First-principles data

[DFT-PBEsol] PdIr (#166), -1.2% equibiaxial strain in (0001): cell parameter a = 2.692 angstrom, c lattice constant = 26.85 angstrom, ρ = 17.66 g/cc, mean nearest-neighbour (NN) spacing = 2.675 angstrom, shortest center-to-vertex distance in the Pd coordination polyhedron = 2.692 angstrom, distance from palladium to the furthest atom in its first coordination sphere = 2.769 angstrom
[DFT-PBEsol] InLiO (P4/mmm): cell parameter a = 2.981 angstrom, c lattice constant = 4.459 angstrom, ρ = 5.772 g/cc, mean nearest-neighbour (NN) spacing = 2.149 angstrom, shortest center-to-vertex distance in the Li coordination polyhedron = 2.108 angstrom, distance from lithium to the furthest atom in its first coordination sphere = 2.108 angstrom
[DFT (LDA)] Pb₄SSeTe₂ (#12): cell parameter a = 14.44 angstrom, lattice parameter b = 4.363 angstrom, c lattice constant = 7.557 angstrom, ρ = 8.467 g/cc, mean nearest-neighbour (NN) spacing = 3.023 angstrom, β (conventional cell) = 100.0 degrees
[DFT-PBE] SnGeSiS₆ (#9): cell parameter a = 13.04 angstrom, lattice parameter b = 13.16 angstrom, c lattice constant = 6.020 angstrom, ρ = 2.952 g/cc, mean nearest-neighbour (NN) spacing = 2.215 angstrom, β (conventional cell) = 116.2 degrees
[DFT-PBEsol] Ge₂Si (#12): cell parameter a = 13.12 angstrom, lattice parameter b = 3.963 angstrom, c lattice constant = 5.594 angstrom, ρ = 4.375 g/cc, mean nearest-neighbour (NN) spacing = 2.390 angstrom, β (conventional cell) = 115.2 degrees
[DFT (r2SCAN)] In2Ga2AlP5 (C2), Imm2 order: cell parameter a = 5.623 angstrom, lattice parameter b = 28.32 angstrom, c lattice constant = 3.974 angstrom, ρ = 4.086 g/cc, mean nearest-neighbour (NN) spacing = 2.412 angstrom
[DFT-PBEsol] monoclinic InGaO3 (C2/m), +3% biaxial strain in the (001) plane: cell parameter a = 13.39 angstrom, lattice parameter b = 3.330 angstrom, c lattice constant = 5.920 angstrom, ρ = 5.993 g/cc, mean nearest-neighbour (NN) spacing = 1.915 angstrom, shortest center-to-vertex distance in the O coordination polyhedron = 1.833 angstrom
[DFT-PBE] D022 titanium trialuminide: cell parameter a = 3.844 angstrom, c lattice constant = 8.622 angstrom, ρ = 3.358 g/cc, mean nearest-neighbour (NN) spacing = 2.718 angstrom; vs measured: a = 3.854, c = 8.584 Å (diffraction), density = 3.35 g/cm³
[DFT (r2SCAN)] Ga₄C (#215), 4 GPa: cell parameter a = 4.226 angstrom, ρ = 6.402 g/cc, mean nearest-neighbour (NN) spacing = 2.022 angstrom, shortest center-to-vertex distance in the Ga coordination polyhedron = 2.022 angstrom, distance from gallium to the furthest atom in its first coordination sphere = 2.022 angstrom, change in cell volume = -4.846 %
[DFT-PBEsol] GaBN₂ (#160): cell parameter a = 2.881 angstrom, c lattice constant = 14.29 angstrom, ρ = 5.264 g/cc, mean nearest-neighbour (NN) spacing = 1.649 angstrom
[DFT-PBEsol] iron(III) titanate (#63): cell parameter a = 3.713 angstrom, lattice parameter b = 9.867 angstrom, c lattice constant = 9.827 angstrom, ρ = 4.420 g/cc, mean nearest-neighbour (NN) spacing = 1.911 angstrom, shortest center-to-vertex distance in the Ti coordination polyhedron = 1.874 angstrom; vs measured: a = 3.732, b = 9.812 Å (pseudobrookite, orthorhombic, Fe/Ti disordered, single crystal, Cmcm setting, diffraction, on the paper's own axes), density = 4.39 g/cm³ (pseudobrookite, mineral specific gravity)
[DFT (r2SCAN)] InCu₇O₄ (#12), -1% equibiaxial strain in (001): cell parameter a = 6.292 angstrom, lattice parameter b = 5.909 angstrom, c lattice constant = 9.241 angstrom, ρ = 6.124 g/cc, mean nearest-neighbour (NN) spacing = 1.885 angstrom, shortest center-to-vertex distance in the Cu coordination polyhedron = 1.819 angstrom
[DFT-PBEsol] LaNi2Ge2 (I4/mmm), +0.5% uniaxial strain along [001]: cell parameter a = 4.147 angstrom, c lattice constant = 9.834 angstrom, ρ = 7.886 g/cc, mean nearest-neighbour (NN) spacing = 2.534 angstrom, shortest center-to-vertex distance in the Ni coordination polyhedron = 2.363 angstrom, distance from nickel to the furthest atom in its first coordination sphere = 2.363 angstrom; vs measured: unstrained LaNi2Ge2 (CeAl2Ga2 type, I4/mmm): a = 4.187, c = 9.918 Å
[PBE+U] Gd₈O₈S₃Te (#123): cell parameter a = 3.876 angstrom, c lattice constant = 24.61 angstrom
[DFT-PBE] VNb₂TaO₈ (#10), under uniaxial strain of -1% in the [100] direction: cell parameter a = 4.794 angstrom, lattice parameter b = 3.004 angstrom, c lattice constant = 9.738 angstrom, ρ = 6.460 g/cc, mean nearest-neighbour (NN) spacing = 1.974 angstrom, shortest center-to-vertex distance in the V coordination polyhedron = 2.011 angstrom
[DFT-PBEsol] AgCuAl3 (P3m1), -0.8% biaxial strain in the (0001) plane: cell parameter a = 4.196 angstrom, c lattice constant = 15.60 angstrom, ρ = 5.287 g/cc, mean nearest-neighbour (NN) spacing = 2.504 angstrom, shortest center-to-vertex distance in the Al coordination polyhedron = 2.438 angstrom, distance from aluminum to the furthest atom in its first coordination sphere = 3.216 angstrom